{"compound": "Ga4Al3As7", "space_group": "P1, triclinic", "system": "Zn_Ga (site 2 of 2), 1 in every 8 substituted", "method": "PBEsol+U", "computed largest spacing between adjacent energy levels near the Fermi level [eV]": 0.990, "computed E_LUMO − E_HOMO [eV]": 0.000}
{"compound": "Ca2Mn2O2SSe", "space_group": "P1, triclinic", "system": "Fe_Mn (9-fold site), 1 in every 8 substituted", "method": "HSE06", "computed largest spacing between adjacent energy levels near the Fermi level [eV]": 2.891, "computed E_LUMO − E_HOMO [eV]": 2.891, "net μ_spin per cell [μB]": 1, "largest single-site spin moment (m_max) [μB]": 4.113}
{"compound": "Y3RuO6", "space_group": "R-3", "system": "neutral Ru vacancy (site 2 of 2), 40-atom cell", "method": "r2SCAN0", "remark": "doubtful", "computed largest spacing between adjacent energy levels near the Fermi level [eV]": 1.754, "computed E_LUMO − E_HOMO [eV]": 0.000, "net μ_spin per cell [μB]": 2, "largest single-site spin moment (m_max) [μB]": 1.177}
{"compound": "zinc tungsten oxide (ZnWO4)", "space_group": "P2/c, monoclinic", "system": "Ru_W, 1 in every 4 substituted", "method": "HSE06", "remark": "doubtful", "computed largest spacing between adjacent energy levels near the Fermi level [eV]": 1.819}
{"compound": "scandium orthoaluminate perovskite", "system": "Te_Al, 1 in every 8 substituted", "method": "DD-RSH-CAM", "remark": "doubtful", "computed largest spacing between adjacent energy levels near the Fermi level [eV]": 2.738}
{"compound": "monoclinic aluminum orthoniobate", "method": "BLYP", "computed largest spacing between adjacent energy levels near the Fermi level [eV]": 3.623, "computed E_LUMO − E_HOMO [eV]": 3.623}
{"compound": "KScSe2", "space_group": "R-3m", "system": "neutral Se interstitial, 28-atom cell", "method": "RS-DDH", "computed largest spacing between adjacent energy levels near the Fermi level [eV]": 2.829, "computed E_LUMO − E_HOMO [eV]": 2.829}
{"compound": "K4PdP2S8", "space_group": "P-1", "system": "Te substituting for S (site 1 of 4), 6.25% Te", "method": "r2SCAN-L", "computed largest spacing between adjacent energy levels near the Fermi level [eV]": 1.636, "computed E_LUMO − E_HOMO [eV]": 1.636}
{"compound": "LaGaOS2", "space_group": "Pbcm, orthorhombic", "system": "Cl_O, 1 in every 8 substituted", "method": "HSE06", "computed largest spacing between adjacent energy levels near the Fermi level [eV]": 2.655, "computed E_LUMO − E_HOMO [eV]": 0.000, "lab value": "undoped LaGaOS2 (Pbcm): band gap = 3.0 eV (diffuse reflectance)"}
{"compound": "InAl7N8", "space_group": "Cm, monoclinic", "system": "In_i (q = 0), 32-atom host supercell", "method": "HSE06", "computed largest spacing between adjacent energy levels near the Fermi level [eV]": 1.933, "computed E_LUMO − E_HOMO [eV]": 0.000}
{"compound": "Ga7PAs2Sb4", "space_group": "Imm2, orthorhombic", "method": "HSE03", "computed largest spacing between adjacent energy levels near the Fermi level [eV]": 0.650, "computed E_LUMO − E_HOMO [eV]": 0.650}
{"compound": "Y2Sc5InN8", "space_group": "R3m, rhombohedral", "system": "P_N (site 3 of 8), 1 in every 24 substituted", "method": "DD-RSH-CAM", "computed largest spacing between adjacent energy levels near the Fermi level [eV]": 0.849, "computed E_LUMO − E_HOMO [eV]": 0.849}
{"compound": "In7GaSe4S4", "space_group": "P1", "system": "Te substituting for Se (site 1 of 4), 1 in 8", "method": "HSE06+D3(BJ)", "computed largest spacing between adjacent energy levels near the Fermi level [eV]": 1.434, "computed E_LUMO − E_HOMO [eV]": 1.434}
{"compound": "Zn4SSe3", "space_group": "Cm", "system": "neutral Se vacancy (site 3 of 3), 32-atom cell", "method": "rVV10+U", "computed largest spacing between adjacent energy levels near the Fermi level [eV]": 1.813, "computed E_LUMO − E_HOMO [eV]": 1.813}
{"compound": "In3GaSe2S2", "space_group": "P3m1, trigonal", "system": "Te_S (site 4 of 4), 1 in every 12 substituted", "method": "HSE06+D3(BJ)", "computed largest spacing between adjacent energy levels near the Fermi level [eV]": 1.395, "computed E_LUMO − E_HOMO [eV]": 1.395}
{"compound": "Pb3Cd5S6Te2", "space_group": "Cm, monoclinic", "system": "P_S (site 2 of 6), 1 in every 12 substituted", "method": "HSE06", "computed largest spacing between adjacent energy levels near the Fermi level [eV]": 1.277, "computed E_LUMO − E_HOMO [eV]": 0.000}
{"compound": "ScInS3", "space_group": "Cc, monoclinic", "system": "Sb_S (next to 2 In and 1 Sc), 1 in every 18 substituted", "method": "DD-r2SCANH", "computed largest spacing between adjacent energy levels near the Fermi level [eV]": 1.625, "computed E_LUMO − E_HOMO [eV]": 1.625, "net μ_spin per cell [μB]": 1, "largest single-site spin moment (m_max) [μB]": 0.366}
{"compound": "Na2TaBiO6", "space_group": "R3, rhombohedral", "method": "HSE06", "computed largest spacing between adjacent energy levels near the Fermi level [eV]": 2.935, "computed E_LUMO − E_HOMO [eV]": 2.935}
{"compound": "Cs2PtP2", "space_group": "Cmcm, orthorhombic", "system": "V_Cs (q = 0) (14-fold site), 30-atom host supercell", "method": "DD-RSH-CAM", "computed largest spacing between adjacent energy levels near the Fermi level [eV]": 1.493, "net μ_spin per cell [μB]": 1, "largest single-site spin moment (m_max) [μB]": 0.230}
{"compound": "BeAg2GeS4", "space_group": "I-4, tetragonal", "method": "PBEsol", "computed largest spacing between adjacent energy levels near the Fermi level [eV]": 1.338, "computed E_LUMO − E_HOMO [eV]": 1.338}
{"compound": "GeI2", "space_group": "R-3m", "system": "Te substituting for I (site 2 of 3), 16.7% Te", "method": "HSE06", "remark": "doubtful: the moment doesn't fit the electron count, so bands are partly filled on this k-mesh", "computed largest spacing between adjacent energy levels near the Fermi level [eV]": 1.211, "computed E_LUMO − E_HOMO [eV]": 0.000, "net μ_spin per cell [μB]": 0.625, "largest single-site spin moment (m_max) [μB]": 0.218, "lab value": "undoped GeI2 (P-3m1): band gap = 2.59 eV (optical measurement)"}
{"compound": "Cd3Zn3S2Se4", "space_group": "Pm, monoclinic", "method": "HSE06", "computed largest spacing between adjacent energy levels near the Fermi level [eV]": 1.771, "computed E_LUMO − E_HOMO [eV]": 1.771}
{"compound": "Ca2Al2O5", "space_group": "Ima2", "system": "S substituting for O (site 3 of 3), 1 in 20", "method": "evGW0@r2SCAN", "computed largest spacing between adjacent energy levels near the Fermi level [eV]": 6.002, "computed E_LUMO − E_HOMO [eV]": 6.002}
{"compound": "magnesium orthogermanate (Mg2GeO4)", "space_group": "Fd-3m, cubic", "system": "P_O, 1 in every 32 substituted", "method": "r²SCAN", "computed largest spacing between adjacent energy levels near the Fermi level [eV]": 1.423, "computed E_LUMO − E_HOMO [eV]": 0.000, "lab value": "Mg2GeO4 (spinel, Fd-3m): optical gap = 5.1 eV (film, spectroscopic ellipsometry)"}